Calculated properties

compound; symmetry; case; method; result; measured
ordered Cd0.2Zn0.8S; R3m; -; HSE06; theoretical band-gap energy 2.8 eV; Cd0.2Zn0.8S (alloy, F-43m): band gap 3.25 eV (film, 190 nm, optical absorption)
Nd5Ge3C(0001) surface; P6_3/mcm; -; r²SCAN; WF 2.4 eV; -
Bi4Sb2S9; C2/c; neutral S-site vacancy (VS); r²SCAN+rVV10; total magnetic moment difference (cell with one vacancy minus perfect cell) 0.00 Bohr magnetons; -
Au2Al; Pnma; -; r²SCAN; "G 38 GPa; E-modulus 103 GPa"; -